Relaxed structures from a DFT study of Rh on Pb's site in PbTiO3 (P4mm)

They can include metastable forms and reference structures, such as a clean host or a free molecule. Learned potentials proposed many of the starting structures, and made any amorphous part.

A periodic cell (O69Pb22RhTi23, charge +2, atomic moments summing to 0.9 μB), relaxed in r2SCAN:
115
Lattice="-11.5269 3.8423 0 0 -11.5269 4.4826 -3.8423 7.6846 8.9651" pbc="T T T"
O -1.55 0.082 1.579
O -9.98 3.922 1.583
O -3.813 -1.749 1.675
O -9.522 0.005 1.681
O -5.849 0.033 1.657
O -11.531 1.741 1.735
O -3.819 1.821 1.686
O -7.732 2.091 1.66
Ti -9.605 -1.917 2.133
Ti -5.762 -1.893 2.117
Ti -1.87 -1.929 2.073
Ti -9.666 1.915 2.067
Ti -5.801 1.935 2.098
Ti -2 2.004 2.171
O -1.911 -1.861 3.836
O -9.624 1.98 3.83
O -10.044 -6.029 3.9
O -5.72 -5.79 3.926
O -1.902 -5.745 3.911
O -9.609 -1.904 3.897
O -5.783 -1.912 3.88
O -5.79 1.943 3.853
O -1.965 1.942 3.919
O -9.548 5.779 3.915
Pb -7.701 -7.72 4.518
Pb -11.512 -3.666 4.516
Pb -3.876 -7.603 4.554
Pb -3.812 -3.791 4.573
Pb -7.628 -3.727 4.564
Pb -3.852 0.012 4.607
Pb -11.51 0.085 4.575
Pb -7.693 0.061 4.581
Pb -3.864 3.847 4.621
Pb -11.517 3.853 4.585
Pb -7.676 3.856 4.616
Rh -11.526 -7.031 4.925
O -5.69 -7.685 6.1
O -7.712 -5.874 6.146
O -3.836 -5.722 6.137
O -5.816 -3.838 6.141
O -7.684 -1.892 6.136
O -1.956 -7.669 6.165
O -11.524 -5.581 6.183
O -9.556 -3.822 6.174
O -1.903 -3.812 6.161
O -11.512 -1.917 6.166
O -3.846 -1.922 6.186
O -9.611 0.031 6.178
O -5.769 0.014 6.178
O -7.689 1.937 6.196
O -3.851 1.926 6.199
O -11.519 1.952 6.171
O -5.763 3.85 6.206
O -13.454 3.851 6.174
O -9.6 3.859 6.198
O -11.523 5.784 6.194
O -7.674 5.783 6.202
O -13.458 7.694 6.201
Ti -5.755 -5.762 6.571
Ti -9.526 -5.679 6.65
Ti -1.908 -5.728 6.604
Ti -9.592 -1.877 6.635
Ti -5.765 -1.897 6.632
Ti -1.909 -1.898 6.648
Ti -13.448 5.763 6.643
Ti -9.601 5.774 6.647
Ti -9.605 1.946 6.67
Ti -5.769 1.926 6.661
Ti -5.75 5.763 6.673
O -5.771 -5.773 8.324
O -13.438 -1.902 8.359
O -9.589 -1.89 8.393
O -5.791 -1.911 8.387
O -13.416 1.936 8.404
O -9.62 1.934 8.429
O -5.779 1.912 8.421
O -13.437 5.743 8.406
O -9.579 5.803 8.413
O -5.767 5.769 8.425
O -13.463 9.618 8.413
Pb -3.839 -3.912 8.991
Pb -3.849 3.87 9.048
Pb -11.55 7.669 9.038
Pb -7.684 7.656 9.026
Pb -11.538 -3.809 9.128
Pb -7.675 -3.837 9.101
Pb -11.515 -0.014 9.09
Pb -7.66 -0.018 9.132
Pb -3.842 0.026 9.067
Pb -11.545 3.819 9.123
Pb -7.69 3.828 9.076
O -3.84 -1.961 10.489
O -3.847 -5.757 10.65
O -5.754 -3.853 10.605
O -13.448 -0.009 10.605
O -9.596 -3.824 10.678
O -11.532 -1.918 10.68
O -9.618 0.003 10.681
O -5.695 -0.028 10.732
O -7.682 1.876 10.684
O -3.841 1.978 10.664
O -13.513 3.813 10.727
O -5.853 3.848 10.662
O -9.545 3.857 10.684
O -11.525 5.714 10.656
O -7.637 -1.911 10.774
O -11.567 1.939 10.785
Ti -5.669 -1.992 11.092
Ti -13.474 -1.917 11.143
Ti -9.592 -1.912 11.133
Ti -13.523 1.851 11.091
Ti -9.605 1.926 11.129
Ti -5.761 1.922 11.111
O -5.319 -2.191 12.865
O -9.644 -1.89 12.894

A periodic cell (O69Pb22RhTi23, atomic moments summing to 1 μB), relaxed in r2SCAN with forces of up to 0.10 eV/Å left:
115
Lattice="-11.5269 3.8423 0 0 -11.5269 4.4826 -3.8423 7.6846 8.9651" pbc="T T T"
Rh -11.521 3.849 1.485
O -11.519 1.813 1.65
O -3.85 -1.927 1.664
O -9.575 -0.029 1.67
O -5.748 0.008 1.679
O -1.948 0.012 1.7
O -7.665 1.92 1.672
O -3.847 1.94 1.673
O -9.569 3.851 1.703
Ti -1.953 -1.985 2.086
Ti -9.604 -1.938 2.136
Ti -5.764 -1.912 2.127
Ti -9.56 1.857 2.095
Ti -5.756 1.935 2.135
Ti -1.951 2.006 2.101
O -1.925 -1.942 3.839
O -9.59 1.898 3.849
O -5.769 -5.764 3.903
O -1.915 -5.76 3.893
O -9.6 -1.915 3.895
O -5.75 -1.907 3.885
O -5.758 1.931 3.894
O -1.922 1.961 3.855
O -9.587 5.799 3.856
O -9.536 -5.698 3.968
Pb -11.524 -3.832 4.528
Pb -7.667 -7.668 4.553
Pb -3.853 -7.651 4.56
Pb -7.658 -3.809 4.565
Pb -3.839 -3.824 4.579
Pb -11.518 0.01 4.577
Pb -7.671 0.009 4.591
Pb -3.834 0.011 4.58
Pb -11.515 3.855 4.63
Pb -7.661 3.859 4.605
Pb -3.837 3.875 4.62
O -11.519 -5.643 6.138
O -5.765 -7.671 6.166
O -1.937 -7.641 6.155
O -7.662 -5.741 6.163
O -3.834 -5.737 6.16
O -9.576 -3.797 6.16
O -5.754 -3.825 6.162
O -1.915 -3.822 6.15
O -11.518 -1.907 6.164
O -7.673 -1.892 6.177
O -3.832 -1.91 6.152
O -9.599 0.018 6.16
O -5.744 0.009 6.157
O -11.522 1.922 6.172
O -7.679 1.923 6.173
O -3.833 1.93 6.17
O -9.59 3.848 6.176
O -5.761 3.849 6.187
O -13.447 3.851 6.167
O -11.519 5.778 6.181
O -7.673 5.767 6.185
O -13.445 7.692 6.194
Ti -9.556 -5.678 6.583
Ti -5.74 -5.747 6.621
Ti -1.912 -5.728 6.617
Ti -9.6 -1.89 6.628
Ti -5.752 -1.912 6.622
Ti -1.921 -1.913 6.623
Ti -9.601 1.924 6.632
Ti -5.755 1.922 6.626
Ti -13.444 5.771 6.636
Ti -9.591 5.771 6.63
Ti -5.75 5.77 6.704
O -5.747 -5.749 8.379
O -13.448 -1.895 8.375
O -9.603 -1.908 8.387
O -5.742 -1.924 8.379
O -13.454 1.912 8.379
O -9.611 1.914 8.389
O -5.758 1.909 8.383
O -5.82 5.702 8.446
O -13.443 5.754 8.392
O -9.587 5.771 8.389
O -13.378 9.542 8.447
Pb -7.701 3.819 9.046
Pb -3.84 3.841 9.009
Pb -11.506 7.671 9.044
Pb -7.686 7.698 9.026
Pb -11.534 -3.82 9.091
Pb -7.652 -3.837 9.097
Pb -3.84 -3.845 9.139
Pb -11.543 -0.002 9.102
Pb -7.67 -0.018 9.09
Pb -3.84 -0.024 9.095
Pb -11.542 3.821 9.097
O -5.782 3.811 10.63
O -3.838 -5.77 10.711
O -9.595 -3.839 10.658
O -5.771 -3.845 10.708
O -11.529 -1.924 10.674
O -7.675 -1.919 10.67
O -3.836 -1.916 10.711
O -13.432 -0.002 10.711
O -9.608 -0.002 10.662
O -5.755 -0.015 10.668
O -11.531 1.919 10.673
O -7.686 1.902 10.656
O -3.838 1.923 10.651
O -13.446 3.826 10.674
O -9.602 3.837 10.654
O -11.521 5.751 10.65
Ti -9.601 -1.917 11.107
Ti -9.606 1.923 11.108
Ti -5.761 1.903 11.1
Ti -13.45 -1.912 11.188
Ti -5.746 -1.934 11.181
Ti -13.452 1.905 11.191
O -9.597 -1.919 12.868
O -5.824 -1.854 12.923

A periodic cell (O36Pb11RhTi12, charge +2, net moment 1 μB), relaxed in HSE06 with forces of up to 0.35 eV/Å left:
60
Lattice="7.6846 -3.8423 4.4826 3.8423 7.6846 -4.4826 -3.8423 7.6846 4.4826" pbc="T T T"
O 3.828 5.562 -2.736
Ti 5.699 5.73 -2.405
O 1.897 5.83 -0.683
O 5.716 5.792 -0.68
O 1.446 1.639 -0.585
O 1.876 9.625 -0.588
Pb 7.68 3.814 0.029
Pb -0.008 4.042 0.055
Pb 3.881 3.956 0.078
Pb -0.014 7.712 0.142
Pb 3.832 7.715 0.123
Pb 7.633 7.749 0.119
Pb -0.047 11.523 0.153
Pb 3.825 11.528 0.165
Rh -0.009 0.662 0.483
O 1.5 0.087 1.549
O 10.021 3.937 1.544
O 7.745 2.078 1.621
O 5.7 3.85 1.583
O 5.877 -0.012 1.708
O 3.821 1.818 1.666
O -0.008 2.111 1.686
O 1.956 3.874 1.696
O 7.728 5.647 1.67
O -0.018 5.773 1.703
O 3.834 5.804 1.667
O 1.892 7.705 1.712
O 5.833 7.668 1.667
O 3.856 9.576 1.71
O 1.975 11.515 1.706
O -0.067 9.628 1.84
Ti 5.809 1.919 2.059
Ti 9.655 1.872 2.078
Ti 2.015 2.02 2.135
Ti 5.755 5.756 2.116
Ti 1.904 5.802 2.165
Ti 9.522 5.87 2.183
Ti 1.902 9.599 2.185
Ti 5.778 9.61 2.167
O 1.993 1.894 3.847
O 5.814 1.956 3.779
O 5.773 5.734 3.831
O 6.242 -2.195 3.857
O -1.937 5.775 3.923
O 1.888 5.821 3.887
O 1.96 9.62 3.908
O 5.8 9.595 3.876
Pb 3.876 3.793 4.535
Pb 0.053 7.594 4.592
Pb 3.871 7.677 4.562
O 3.839 5.703 6.005
O 3.845 1.94 6.124
O 5.753 3.839 6.133
O 1.88 3.856 6.13
O 5.715 0.027 6.198
O 0 5.878 6.23
O 5.644 7.64 6.246
Ti 2.03 5.696 6.603
Ti 5.731 1.945 6.696
Ti 5.677 5.678 6.654

A periodic cell (O36Pb11RhTi12, charge +1), relaxed in HSE06:
60
Lattice="7.6846 -3.8423 4.4826 3.8423 7.6846 -4.4826 -3.8423 7.6846 4.4826" pbc="T T T"
O 3.83 5.563 -2.713
Ti 5.692 5.78 -2.385
O 1.897 5.848 -0.662
O 5.724 5.81 -0.661
O 1.534 1.681 -0.573
O 1.876 9.605 -0.611
Pb 7.739 3.823 0.053
Pb 3.882 3.941 0.087
Pb -0.005 4.007 0.077
Pb 3.826 7.717 0.116
Pb 7.648 7.733 0.124
Pb -0.017 7.718 0.154
Pb -0.042 11.528 0.173
Pb 3.813 11.543 0.169
Rh -0.004 0.684 0.414
O 1.589 0.055 1.564
O 7.736 2.056 1.63
O 5.7 3.85 1.602
O 9.931 3.907 1.56
O 5.867 -0.013 1.717
O 3.831 1.829 1.653
O -0.006 2.086 1.697
O 1.957 3.864 1.671
O 7.713 5.669 1.657
O -0.016 5.768 1.695
O 3.837 5.801 1.658
O 1.893 7.704 1.708
O 5.825 7.673 1.657
O 3.852 9.578 1.702
O 1.97 11.519 1.698
O -0.058 9.624 1.823
Ti 5.804 1.922 2.066
Ti 9.664 1.938 2.096
Ti 1.997 1.974 2.115
Ti 5.757 5.756 2.11
Ti 1.911 5.791 2.155
Ti 9.54 5.817 2.157
Ti 1.907 9.611 2.185
Ti 5.772 9.607 2.155
O 1.992 1.889 3.831
O 5.803 1.955 3.786
O 5.772 5.743 3.825
O 6.153 -2.158 3.868
O -1.928 5.753 3.903
O 1.899 5.791 3.872
O 1.958 9.62 3.906
O 5.788 9.585 3.866
Pb 3.864 3.803 4.543
Pb 0.001 7.616 4.604
Pb 3.874 7.685 4.585
O 3.837 5.705 6.028
O 3.841 1.936 6.126
O 1.887 3.849 6.135
O 5.75 3.837 6.145
O 5.722 0.015 6.173
O 0.004 5.864 6.223
O 5.655 7.649 6.238
Ti 2.011 5.713 6.615
Ti 5.736 1.931 6.674
Ti 5.682 5.705 6.663

A periodic cell (O36Pb11RhTi12, net moment 1 μB), relaxed in HSE06:
60
Lattice="7.6846 -3.8423 4.4826 3.8423 7.6846 -4.4826 -3.8423 7.6846 4.4826" pbc="T T T"
O 3.839 5.668 -2.726
Rh 3.842 7.683 -2.743
Ti 5.83 5.714 -2.378
O 5.863 5.704 -0.662
O 1.961 1.961 -0.597
O 1.832 5.694 -0.645
O 1.847 9.68 -0.642
Pb 3.859 3.845 0.038
Pb -0.035 3.825 0.071
Pb 7.736 3.845 0.056
Pb -0.039 7.689 0.099
Pb 7.685 7.715 0.075
Pb -0.03 11.549 0.078
Pb 3.868 11.524 0.076
Pb 3.861 7.709 0.185
O 3.866 1.944 1.6
O 7.668 1.89 1.625
O 5.779 3.847 1.621
O 1.949 3.864 1.61
O 3.848 5.792 1.562
O 7.673 5.791 1.633
O 1.932 7.687 1.57
O 5.749 7.696 1.587
O 3.85 9.578 1.592
O 1.948 11.508 1.642
O 2.017 -0.001 1.736
O 5.745 -0.011 1.651
O -0.003 2.013 1.745
O -0.009 5.762 1.654
O -0.01 9.608 1.661
O 9.513 3.843 1.752
Ti 5.764 1.919 2.085
Ti 9.544 1.861 2.125
Ti 1.984 1.979 2.082
Ti 5.768 5.748 2.066
Ti 1.903 5.758 2.057
Ti 9.549 5.827 2.126
Ti 1.905 9.61 2.077
Ti 5.788 9.627 2.147
O 5.764 1.93 3.805
O 2.014 2.003 3.797
O 1.936 5.768 3.775
O 5.756 5.771 3.785
O 1.937 9.586 3.795
O 5.718 -1.878 3.879
O -1.877 5.73 3.886
O 5.719 9.546 3.853
Pb 3.842 3.849 4.627
Pb 0 7.658 4.55
Pb 3.832 7.654 4.561
O 5.741 0.029 6.144
O 0.026 5.74 6.114
O 5.735 7.658 6.138
O 3.841 1.921 6.172
O 1.907 3.838 6.165
O 5.771 3.844 6.167
O 3.836 5.761 6.174
Ti 5.751 1.94 6.659
Ti 5.748 5.745 6.662
Ti 1.941 5.758 6.651

A periodic cell (O36Pb11RhTi12, charge -1), relaxed in HSE06:
60
Lattice="7.6846 -3.8423 4.4826 3.8423 7.6846 -4.4826 -3.8423 7.6846 4.4826" pbc="T T T"
O 3.842 5.652 -2.801
Rh 3.84 7.68 -2.835
Ti 5.781 5.754 -2.394
O 1.895 5.75 -0.674
O 5.806 5.767 -0.672
O 1.906 9.624 -0.663
O 1.99 1.988 -0.621
Pb -0.018 3.84 0.062
Pb 3.845 3.845 0.072
Pb 7.71 3.863 0.057
Pb -0.023 7.685 0.122
Pb 3.857 7.704 0.089
Pb 7.685 7.703 0.107
Pb -0.006 11.531 0.076
Pb 3.857 11.526 0.112
O 5.738 -0.008 1.641
O 7.671 1.887 1.627
O 3.858 1.955 1.609
O 1.934 3.858 1.605
O 5.791 3.851 1.625
O -0.007 5.745 1.636
O 7.677 5.782 1.634
O -0.003 9.618 1.647
O 1.937 11.513 1.647
O 2.029 0.001 1.66
O -0.004 2.025 1.665
O 9.496 3.845 1.674
O 3.848 5.753 1.654
O 1.892 7.684 1.66
O 5.783 7.695 1.675
O 3.848 9.611 1.685
Ti 1.939 1.943 2.067
Ti 5.762 1.929 2.08
Ti 9.587 1.907 2.088
Ti 1.922 5.759 2.093
Ti 5.761 5.764 2.104
Ti 9.589 5.781 2.097
Ti 1.926 9.605 2.112
Ti 5.77 9.608 2.182
O 5.76 1.934 3.801
O 1.955 1.953 3.786
O 1.913 5.736 3.812
O 5.772 5.752 3.824
O 1.916 9.607 3.833
O 5.693 -1.855 3.864
O -1.849 5.7 3.869
O 5.718 9.546 3.888
Pb -0.002 7.663 4.546
Pb 3.831 3.833 4.648
Pb 3.843 7.667 4.59
O 5.737 0.018 6.13
O 0.014 5.734 6.117
O 5.736 7.666 6.123
O 3.844 1.931 6.176
O 1.918 3.838 6.173
O 5.783 3.843 6.166
O 3.837 5.762 6.172
Ti 5.759 1.924 6.646
Ti 1.926 5.76 6.64
Ti 5.761 5.76 6.64

A periodic cell (O36Pb11RhTi12, charge +3), relaxed in HSE06 with forces of up to 0.20 eV/Å left:
60
Lattice="7.6846 -3.8423 4.4826 3.8423 7.6846 -4.4826 -3.8423 7.6846 4.4826" pbc="T T T"
Rh 3.856 7.686 -3.697
O 3.841 6.004 -2.857
Ti 5.88 5.66 -2.38
O 5.785 5.705 -0.652
O 1.868 5.745 -0.636
O 1.867 9.634 -0.645
O 1.843 1.831 -0.544
Pb 7.616 3.833 0.007
Pb 3.865 3.889 0.061
Pb -0.035 7.691 0.127
Pb 7.637 7.758 0.084
Pb 3.922 11.481 0.105
Pb 3.847 7.722 0.167
O 1.701 -0.005 1.616
O -0.006 1.678 1.633
O 5.73 3.823 1.602
O 9.834 3.843 1.579
O 3.815 5.731 1.649
O 5.813 0.006 1.656
O 3.823 1.84 1.687
O 7.714 1.998 1.669
O 1.827 3.83 1.705
O 7.699 5.673 1.661
O -0.022 5.794 1.704
O 1.932 7.696 1.683
O 5.774 7.676 1.67
O -0.012 9.58 1.704
O 3.841 9.648 1.688
O 1.841 11.544 1.694
Ti 9.508 1.819 2.125
Ti 5.769 1.915 2.1
Ti 2.022 2.028 2.099
Ti 5.725 5.749 2.097
Ti 1.89 5.794 2.126
Ti 9.494 5.867 2.116
Ti 1.906 9.583 2.14
Ti 5.801 9.637 2.174
O 1.944 1.929 3.823
O 5.799 1.897 3.82
O 5.777 5.774 3.817
O 5.872 -1.959 3.895
O -1.994 5.85 3.935
O 1.914 5.834 3.853
O 1.916 9.592 3.872
O 5.852 9.654 3.882
Pb 7.624 0.108 4.519
Pb 3.826 7.614 4.539
Pb 7.643 7.576 4.514
Pb 0.115 7.654 4.511
Pb 3.872 3.847 4.604
O 3.856 1.892 6.133
O 1.933 3.865 6.141
O 3.879 5.801 6.141
O 5.823 -0.005 6.216
O 5.74 3.842 6.175
O 0.007 5.832 6.204
O 5.843 7.696 6.224
Ti 5.737 1.978 6.702
Ti 5.752 5.707 6.708
Ti 2.005 5.753 6.665

A periodic cell (O36Pb11RhTi12, charge +1, net moment 2 μB), relaxed in HSE06 with forces of up to 0.10 eV/Å left:
60
Lattice="7.6846 -3.8423 4.4826 3.8423 7.6846 -4.4826 -3.8423 7.6846 4.4826" pbc="T T T"
Rh 3.839 7.684 -3.331
O 3.841 5.794 -2.848
Ti 5.855 5.686 -2.405
O 1.881 5.738 -0.675
O 5.813 5.742 -0.687
O 1.884 9.644 -0.675
O 1.981 1.963 -0.573
Pb 7.683 3.848 0.046
Pb -0.041 3.886 0.055
Pb 3.862 3.875 0.051
Pb -0.031 7.686 0.127
Pb 7.653 7.736 0.091
Pb -0.018 11.488 0.071
Pb 3.899 11.499 0.099
Pb 3.858 7.712 0.154
O 1.889 -0.001 1.616
O -0.007 1.89 1.623
O 3.851 1.913 1.635
O 5.759 3.846 1.626
O 9.634 3.846 1.623
O 1.908 3.859 1.633
O 3.836 5.766 1.635
O 5.766 -0.002 1.66
O 7.679 1.928 1.652
O -0.007 5.764 1.662
O 7.672 5.753 1.654
O 1.92 7.687 1.656
O 5.761 7.688 1.66
O -0.001 9.602 1.673
O 3.844 9.602 1.667
O 1.911 11.514 1.67
Ti 9.527 1.839 2.093
Ti 5.76 1.925 2.1
Ti 2.002 2.009 2.058
Ti 1.907 5.772 2.107
Ti 5.74 5.752 2.113
Ti 9.521 5.851 2.092
Ti 1.918 9.591 2.129
Ti 5.779 9.616 2.2
O 5.768 1.925 3.82
O 1.958 1.957 3.775
O 1.922 5.769 3.828
O 5.76 5.762 3.832
O 5.716 -1.861 3.898
O -1.859 5.716 3.909
O 5.722 9.548 3.905
O 1.927 9.593 3.851
Pb 0.042 7.66 4.534
Pb 3.829 7.631 4.581
Pb 3.847 3.839 4.671
O 0.02 5.772 6.145
O 5.769 0.018 6.155
O 3.844 1.909 6.197
O 1.909 3.843 6.194
O 5.774 3.841 6.202
O 3.851 5.772 6.201
O 5.775 7.669 6.166
Ti 5.757 1.944 6.686
Ti 5.765 5.737 6.687
Ti 1.955 5.764 6.675

A periodic cell (O36Pb11RhTi12, charge +3), relaxed in DD-RSH-CAM with forces of up to 0.18 eV/Å left:
60
Lattice="7.6846 -3.8423 4.4826 3.8423 7.6846 -4.4826 -3.8423 7.6846 4.4826" pbc="T T T"
Rh 3.857 7.679 -3.591
O 3.849 6.007 -2.773
Ti 5.89 5.647 -2.401
O 5.853 5.708 -0.687
O 1.844 5.764 -0.686
O 1.839 9.608 -0.69
O 1.934 1.93 -0.563
Pb 7.637 3.838 0.116
Pb 3.863 3.891 0.074
Pb -0.04 7.696 0.129
Pb 7.639 7.759 0.097
Pb 3.925 11.483 0.105
Pb 3.846 7.721 0.173
O 9.707 3.843 1.441
O 1.84 -0.009 1.465
O 5.765 3.841 1.61
O 5.754 0.005 1.658
O 0.002 1.667 1.708
O 3.845 1.907 1.66
O 7.683 1.946 1.655
O 1.831 3.844 1.704
O 3.81 5.745 1.655
O 7.673 5.727 1.66
O -0.016 5.793 1.667
O 1.925 7.698 1.669
O 5.756 7.68 1.663
O -0.001 9.588 1.684
O 3.829 9.628 1.676
O 1.851 11.53 1.687
Ti 9.508 1.821 2.092
Ti 5.762 1.925 2.103
Ti 2.023 2.036 2.078
Ti 1.882 5.802 2.127
Ti 5.723 5.766 2.11
Ti 9.496 5.863 2.088
Ti 1.908 9.581 2.14
Ti 5.784 9.617 2.192
O 1.978 1.907 3.78
O 5.795 1.905 3.81
O 5.777 5.787 3.817
O 1.855 5.857 3.843
O 5.799 -1.893 3.889
O -1.888 5.756 3.916
O 1.908 9.585 3.869
O 5.772 9.573 3.884
Pb 7.634 0.123 4.526
Pb 7.648 7.554 4.522
Pb 3.818 7.61 4.558
Pb 0.083 7.655 4.631
Pb 3.866 3.834 4.676
O 5.835 -0.009 6.198
O 3.858 1.888 6.178
O 1.937 3.847 6.173
O 5.747 3.846 6.209
O 0.027 5.772 6.167
O 3.87 5.803 6.181
O 5.845 7.699 6.203
Ti 5.758 1.959 6.703
Ti 1.985 5.748 6.678
Ti 5.768 5.729 6.707

A periodic cell (O36Pb11RhTi12, charge +3), relaxed in DD-RSH-CAM with forces of up to 0.13 eV/Å left:
60
Lattice="7.6846 -3.8423 4.4826 3.8423 7.6846 -4.4826 -3.8423 7.6846 4.4826" pbc="T T T"
Rh 3.839 7.691 -3.543
O 3.819 6.022 -2.734
Ti 5.88 5.704 -2.4
O 5.833 5.782 -0.695
O 1.699 5.854 -0.657
O 1.919 1.92 -0.57
O 1.708 9.523 -0.644
Pb 7.718 3.852 -0.031
Pb 3.893 3.858 0.077
Pb 7.63 7.717 0.095
Pb -0.044 11.42 0.052
Pb 3.94 11.524 0.121
Pb 3.854 7.7 0.163
Pb -0.023 7.669 0.353
O 1.849 0.004 1.543
O 9.668 3.849 1.515
O 7.687 1.959 1.575
O 5.741 3.846 1.574
O 7.675 5.735 1.605
O 5.807 0.016 1.658
O 3.861 1.903 1.659
O 1.835 3.824 1.695
O -0.023 5.795 1.67
O 3.82 5.754 1.658
O 1.879 7.682 1.655
O 5.771 7.672 1.654
O -0.024 9.566 1.651
O 3.826 9.615 1.673
O 1.834 11.547 1.698
O -0.018 1.668 1.761
Ti 5.799 1.945 2.082
Ti 9.469 1.88 2.117
Ti 2.037 1.993 2.096
Ti 1.931 5.74 2.125
Ti 5.767 5.724 2.095
Ti 9.464 5.809 2.13
Ti 1.933 9.62 2.116
Ti 5.8 9.615 2.166
O 2.001 1.909 3.801
O 5.917 1.996 3.797
O 5.873 5.699 3.806
O 1.928 5.77 3.831
O 1.908 9.603 3.823
O 5.797 -1.904 3.854
O -1.933 5.765 3.929
O 5.778 9.591 3.855
Pb 7.616 0.104 4.539
Pb 0.044 7.684 4.537
Pb 3.873 3.832 4.646
Pb 3.813 7.64 4.574
O 1.925 3.842 6.145
O 5.832 -0.037 6.248
O 3.872 1.891 6.176
O 5.791 3.837 6.189
O 0.026 5.778 6.155
O 3.883 5.781 6.162
O 5.831 7.724 6.238
Ti 1.982 5.773 6.644
Ti 5.722 1.913 6.72
Ti 5.731 5.766 6.704

A periodic cell (O36Pb11RhTi12, charge +2, net moment 1 μB), relaxed in DD-RSH-CAM with forces of up to 0.12 eV/Å left:
60
Lattice="7.6846 -3.8423 4.4826 3.8423 7.6846 -4.4826 -3.8423 7.6846 4.4826" pbc="T T T"
O 3.826 5.569 -2.754
Ti 5.691 5.72 -2.406
O 1.901 5.829 -0.701
O 5.7 5.788 -0.697
O 1.441 1.638 -0.588
O 1.879 9.625 -0.608
Pb 7.673 3.812 0.052
Pb 3.889 3.958 0.089
Pb -0.011 4.055 0.061
Pb 3.826 7.72 0.136
Pb 7.632 7.762 0.138
Pb -0.019 7.721 0.158
Pb -0.046 11.512 0.165
Pb 3.829 11.52 0.188
Rh -0.008 0.661 0.49
O 10.014 3.951 1.545
O 1.502 0.097 1.558
O 7.745 2.066 1.613
O 5.71 3.851 1.577
O 5.865 -0.017 1.707
O 3.823 1.827 1.674
O -0.006 2.111 1.68
O 1.953 3.878 1.698
O 7.723 5.665 1.673
O -0.012 5.778 1.702
O 3.837 5.796 1.654
O 1.9 7.708 1.708
O 5.828 7.671 1.66
O 3.853 9.588 1.711
O 1.962 11.512 1.703
O -0.068 9.611 1.837
Ti 5.806 1.919 2.052
Ti 9.655 1.862 2.075
Ti 2.017 2.027 2.132
Ti 5.754 5.757 2.11
Ti 1.913 5.804 2.161
Ti 9.521 5.876 2.175
Ti 1.901 9.599 2.188
Ti 5.773 9.607 2.167
O 1.996 1.895 3.835
O 5.818 1.96 3.759
O 5.763 5.731 3.811
O 6.247 -2.193 3.856
O -1.931 5.767 3.912
O 1.894 5.826 3.87
O 1.968 9.622 3.898
O 5.789 9.584 3.866
Pb 3.876 3.795 4.545
Pb 0.072 7.587 4.617
Pb 3.865 7.663 4.575
O 3.839 5.704 6.016
O 3.843 1.938 6.134
O 5.744 3.84 6.144
O 1.892 3.857 6.144
O 5.726 0.034 6.198
O -0.004 5.864 6.216
O 5.651 7.637 6.245
Ti 2.038 5.692 6.617
Ti 5.734 1.943 6.694
Ti 5.674 5.676 6.667

A periodic cell (O36Pb11RhTi12, charge +1), relaxed in DD-RSH-CAM with forces of up to 0.17 eV/Å left:
60
Lattice="7.6846 -3.8423 4.4826 3.8423 7.6846 -4.4826 -3.8423 7.6846 4.4826" pbc="T T T"
O 3.827 5.565 -2.726
Ti 5.684 5.779 -2.39
O 1.9 5.847 -0.681
O 5.715 5.809 -0.678
O 1.528 1.674 -0.58
O 1.882 9.606 -0.632
Pb 7.737 3.82 0.072
Pb 3.886 3.944 0.106
Pb -0.003 4.014 0.091
Pb 3.822 7.719 0.129
Pb 7.641 7.739 0.14
Pb -0.016 7.722 0.167
Pb -0.043 11.525 0.186
Pb 3.812 11.543 0.188
Rh -0.003 0.688 0.417
O 1.59 0.06 1.562
O 7.737 2.047 1.628
O 5.707 3.851 1.602
O 9.931 3.912 1.556
O 5.864 -0.017 1.718
O 3.83 1.835 1.657
O -0.004 2.088 1.684
O 1.956 3.868 1.675
O 7.715 5.679 1.661
O -0.013 5.772 1.692
O 3.839 5.8 1.658
O 1.895 7.705 1.709
O 5.819 7.674 1.655
O 3.849 9.583 1.702
O 1.962 11.517 1.697
O -0.06 9.618 1.823
Ti 5.802 1.921 2.065
Ti 9.667 1.937 2.09
Ti 1.994 1.977 2.112
Ti 5.759 5.757 2.108
Ti 9.546 5.821 2.149
Ti 1.913 5.793 2.155
Ti 1.906 9.61 2.187
Ti 5.768 9.607 2.154
O 1.992 1.892 3.815
O 5.806 1.955 3.772
O 5.767 5.739 3.811
O 6.159 -2.163 3.861
O -1.925 5.753 3.887
O 1.903 5.793 3.86
O 1.958 9.62 3.895
O 5.781 9.584 3.852
Pb 3.864 3.804 4.561
Pb 0.006 7.611 4.625
Pb 3.876 7.678 4.603
O 3.838 5.703 6.042
O 3.84 1.934 6.132
O 1.891 3.848 6.14
O 5.749 3.836 6.149
O 5.725 0.019 6.171
O 0.002 5.854 6.221
O 5.661 7.644 6.238
Ti 2.013 5.709 6.623
Ti 5.738 1.929 6.671
Ti 5.681 5.701 6.669
